With DFT (r2SCAN), we obtain for PdNiIn (P4/nmm) (at the lattice parameters of PdNiGe) a lowest Γ-point phonon frequency excluding acoustic modes (imaginary reported as negative) of 65.89 1/cm.

With GAM, we obtain for KBaTi₂O₆ (Fm3̄m) a theoretical bandgap of 0.00 eV.

Calculations on ordered AlAs₀.₅Sb₀.₅ (R3m) (uniaxial strain ∥ [0001]: +3%) with MACE-MPA-0 (machine-learned potential) yield an atomic volume of 26.7 Å³/atom.

With r²SCAN+rVV10, we obtain for TaMoSe₂Te₂ (P3m1) ((0001) plane strained biaxially by +1.6%) a density of states N(E) averaged over approximately E_F ± 0.2 eV of 0.484 states/eV per atom, a strain energy E_s of 6.747 meV per atom and a mean biaxial stress (tension positive) of 2.737 GPa.

With DFT (r2SCAN), we obtain for InAl3Bi4 (P3m1) an incompressibility of 42 GPa.

Calculations on Cs₂SeF₂Cl₄ (I4/mmm) (uniaxial strain ∥ [110]: +1.5%) with DFT (r2SCAN) yield an average transverse strain of -0.371 %.

Calculations on FeSi (Pm3̄m) with DFT (r2SCAN) yield a lattice parameter a of 2.728 Å, a ρ_calc of 6.861 g/cm³, a nearest-neighbor distance averaged over all atoms of 2.363 Å, a shortest Fe–neighbor distance in the first coordination shell of 2.363 Å and a d_max from Fe to its first coordination shell of 2.363 Å. Experiment gives FeSi (P213) a density of 6.16 g/cm³ (X-ray). Experiment gives FeSi (Pm-3m) a = 2.77 Å (film, X-ray diffraction).

Calculations on antifluorite Mg₂C with vdW-DF3-opt1 yield an atomic volume of 13.2 Å³/atom.